{"formula": "Ti6Y2N", "sg": "P-3m1, #164", "xc": "PBEsol", "average volume per atom [Å3/atom]": 18.2}
{"formula": "Ta6O", "sg": "C2/m, #12", "xc": "r²SCAN", "density of states within about 0.4 eV of the Fermi energy [states/eV per atom]": 0.573, "Hill shear modulus [GPa]": 100.2, "E_Hill [GPa]": 260.7, "ν_VRH": 0.301, "aggregate compressional wave velocity VP [km s⁻¹]": 4.691, "transverse wave speed cT in a polycrystalline solid [km s⁻¹]": 2.505}
{"formula": "PdGe2", "sg": "Cmce, #64", "case": "uniaxially strained by +4.5% along [001]", "xc": "r2SCAN+SOC", "density of states within about 0.4 eV of the Fermi energy [states/eV per atom]": 0.353}
{"formula": "Co2B", "sg": "I4/mcm", "case": "spins ferromagnetic", "xc": "r²SCAN", "remark": "doubtful", "average volume per atom [Å3/atom]": 8.7, "observed": "Co2B (I4/mcm): volume 8.85 Å³/atom (diffraction)"}
{"formula": "Au3Bi", "sg": "Pmmn, #59", "xc": "r²SCAN", "crystallographic density Dx [g/cc]": 15.82, "average nearest-neighbour interatomic distance [Å]": 2.884, "cell parameter along the b axis [Å]": 5.897, "c-axis length [Å]": 6.281, "⟨d⟩ from the Bi site to its 12 NNs [Å]": 3.227}
{"formula": "In4Sn4Bi3Sb", "sg": "P-43m, #215", "case": "under 1.5 GPa pressure", "xc": "r²SCAN", "remark": "doubtful", "density of states within about 0.4 eV of the Fermi energy [states/eV per atom]": 0.316}
{"formula": "Hf4GaGeC2", "sg": "P-6m2", "xc": "r²SCAN", "formation energy per atom [eV/atom]": -0.92}
{"formula": "Hf2ZrTiN4", "sg": "C2/m", "case": "+1% uniaxial strain along [100]", "xc": "WC", "density of states within about 0.2 eV of the Fermi energy [states/eV per atom]": 0.365}
{"formula": "Ti2Si", "sg": "I4/mcm, #140", "xc": "r²SCAN", "crystallographic density Dx [g/cc]": 4.444, "average nearest-neighbour interatomic distance [Å]": 2.573, "a-axis lattice constant [Å]": 6.134, "c-axis length [Å]": 4.919, "⟨d⟩ from the Si site to its 10 NNs [Å]": 2.595}
{"formula": "In3BAs2Sb2", "sg": "Pmm2", "xc": "PET-MAD-S 1.6 (machine-learned potential)", "formation energy per atom [eV/atom]": 0.02}
{"formula": "Ru2VO6", "sg": "P42/mnm, #136", "xc": "HSE06", "remark": "without LO-TO splitting", "highest phonon wavenumber at q = 0 (without LO–TO splitting) [cm⁻¹]": 733}
{"formula": "CaGeF6", "sg": "P-31c, #163", "xc": "r²SCAN", "50th-percentile optical transition energy [eV]": 15.26}
{"formula": "TiNb2Mn3", "sg": "P4/mmm, #123", "case": "uniaxially strained by +3.6% along [001]", "xc": "PBEsol", "average volume per atom [Å3/atom]": 13.7}
{"formula": "SrReTeO6", "sg": "P312, #149", "xc": "HSE06", "largest on-site spin moment [μ_B]": 0.709}
{"formula": "MgGeO2", "sg": "I4mm, #107", "xc": "rev-vdW-DF2", "formation energy per atom [eV/atom]": -1.93}
{"formula": "ordered In0.5Al0.5S", "sg": "C2/m, #12", "xc": "PET-OMAD-S (machine-learned potential)", "remark": "doubtful: it includes the strain energy of another functional's geometry", "formation energy per atom [eV/atom]": -0.79}